{"formula": "Al₆Ru₂Mo", "sg": "#69", "case": "-0.5% biaxial strain in the (001) plane", "xc": "r2SCAN meta-GGA", "electronic density of states near the Fermi level (within about 0.2 eV) [states/eV per atom]": 0.650, "energy difference ΔE with respect to the unstrained lattice [meV per atom]": 0.710, "average in-plane normal stress (+ tensile, − compressive) [GPa]": -1.566}
{"formula": "dichromium boride (Cr₂B)", "sg": "#140", "case": "+2% biaxial strain in the (001) plane, other dimensions held", "xc": "WC", "electronic density of states near the Fermi level (within about 0.2 eV) [states/eV per atom]": 0.954}
{"formula": "CoZrHfSi₂", "sg": "#12", "xc": "DFT-LDA", "electronic density of states near the Fermi level (within about 0.2 eV) [states/eV per atom]": 0.692}
{"formula": "Ta₂Sn₃Zr₃N₂", "sg": "#69", "xc": "HISS", "electronic density of states near the Fermi level (within about 0.2 eV) [states/eV per atom]": 0.385}
{"formula": "Co₂Ta", "sg": "#227", "case": "-0.75% biaxial strain in the (001) plane", "xc": "HSE06 hybrid DFT", "electronic density of states near the Fermi level (within about 0.2 eV) [states/eV per atom]": 0.830, "spin polarisation near the Fermi level [%]": 13.10, "maximum site-projected spin moment [μB]": 1.521}
{"formula": "Au₄Pt₂Ca", "sg": "#139", "xc": "HSE06 hybrid DFT", "electronic density of states near the Fermi level (within about 0.2 eV) [states/eV per atom]": 0.292}
{"formula": "Fe3CoPdCu", "sg": "P3m1", "xc": "r2SCAN meta-GGA", "electronic density of states near the Fermi level (within about 0.2 eV) [states/eV per atom]": 0.725, "spin polarisation near the Fermi level [%]": -63.49, "maximum site-projected spin moment [μB]": 3.025, "orbital moment of the most magnetic element [μB]": 0.054}
{"formula": "PbGeTe6", "sg": "P4/mmm", "case": "+2.4% biaxial strain in the (110) plane", "xc": "r2SCAN meta-GGA", "electronic density of states near the Fermi level (within about 0.2 eV) [states/eV per atom]": 0.386, "average in-plane normal stress (+ tensile, − compressive) [GPa]": 1.330}
{"formula": "Ti2WAl2", "sg": "C2/m", "case": "at 5 GPa", "xc": "DFT-LDA", "electronic density of states near the Fermi level (within about 0.2 eV) [states/eV per atom]": 0.698}
{"formula": "Pt4NiCd", "sg": "P4/mmm", "xc": "DFT-LDA", "electronic density of states near the Fermi level (within about 0.2 eV) [states/eV per atom]": 1.014, "maximum site-projected spin moment [μB]": 0.668}
{"formula": "AuAgRhY₃Mg₃", "sg": "#174", "xc": "r2SCAN meta-GGA", "electronic density of states near the Fermi level (within about 0.2 eV) [states/eV per atom]": 0.805}
{"formula": "Mg4Pb", "sg": "P-3m1", "xc": "DFT-LDA", "electronic density of states near the Fermi level (within about 0.2 eV) [states/eV per atom]": 0.396}
{"formula": "BiNiBaO₆", "sg": "#149", "xc": "mTASK", "electronic density of states near the Fermi level (within about 0.2 eV) [states/eV per atom]": 0.770, "spin polarisation near the Fermi level [%]": -99.81, "maximum site-projected spin moment [μB]": 0.146}
{"formula": "TiIrScSi₂", "sg": "#12", "xc": "r2SCAN meta-GGA", "electronic density of states near the Fermi level (within about 0.2 eV) [states/eV per atom]": 0.423}
{"formula": "Ni₅PtFeMn", "sg": "#38", "case": "on the lattice of MnFeCoNi5", "xc": "DFT-LDA", "electronic density of states near the Fermi level (within about 0.2 eV) [states/eV per atom]": 0.898, "spin polarisation near the Fermi level [%]": -11.81, "maximum site-projected spin moment [μB]": 3.036}
{"formula": "chromium gallium carbide MAX phase", "case": "-3% biaxial strain in the (0001) plane", "xc": "AM05", "electronic density of states near the Fermi level (within about 0.2 eV) [states/eV per atom]": 0.740}
{"formula": "NbZr₂B₄", "sg": "#71", "case": "on the lattice of Ti2NbB4", "xc": "DFT (PBEsol)", "electronic density of states near the Fermi level (within about 0.2 eV) [states/eV per atom]": 0.334}
{"formula": "B19 AuTi", "sg": "#51", "case": "+1.5% uniaxial strain along [010], other dimensions held", "xc": "TASK", "electronic density of states near the Fermi level (within about 0.2 eV) [states/eV per atom]": 0.677, "mean Fermi velocity ⟨vF⟩ [10⁵ m/s]": 4.430, "spin polarisation near the Fermi level [%]": 2.55, "maximum site-projected spin moment [μB]": 1.187, "observed": "AuTi (Pmma): ordered moment 0.15 μB (for Ti, at 2 K, by neutron diffraction, on a polycrystal)"}
{"formula": "SnPbGa₂Rb₂", "sg": "#99", "xc": "r2SCAN meta-GGA", "remark": "doubtful", "electronic density of states near the Fermi level (within about 0.2 eV) [states/eV per atom]": 0.371}
{"formula": "Sr₂Pd₄As₃Pb", "sg": "#115", "case": "-1.5% biaxial strain in the (110) plane", "xc": "MS-B86bl", "electronic density of states near the Fermi level (within about 0.2 eV) [states/eV per atom]": 0.521, "average in-plane normal stress (+ tensile, − compressive) [GPa]": -1.706}
{"formula": "ZnPt₃V₂", "sg": "#123", "case": "+1.6% biaxial strain in the (110) plane", "xc": "rMS-RPBEl", "electronic density of states near the Fermi level (within about 0.2 eV) [states/eV per atom]": 0.561}
{"formula": "LiAu₈", "sg": "#139", "xc": "WC", "electronic density of states near the Fermi level (within about 0.2 eV) [states/eV per atom]": 0.283}
{"formula": "InNi₄Au", "sg": "#65", "xc": "r2SCAN meta-GGA", "electronic density of states near the Fermi level (within about 0.2 eV) [states/eV per atom]": 1.232, "Voigt–Reuss–Hill shear modulus [GPa]": 50.24, "modulus of elasticity (Hill average) [GPa]": 137.7, "VRH Poisson's ratio": 0.371, "polycrystalline longitudinal sound velocity [km/s]": 4.595, "transverse wave speed cT in a polycrystalline solid [km/s]": 2.082}
{"formula": "Pt₄W", "sg": "#87", "case": "+2.4% biaxial strain in the (110) plane", "xc": "rSCAN", "electronic density of states near the Fermi level (within about 0.2 eV) [states/eV per atom]": 0.817}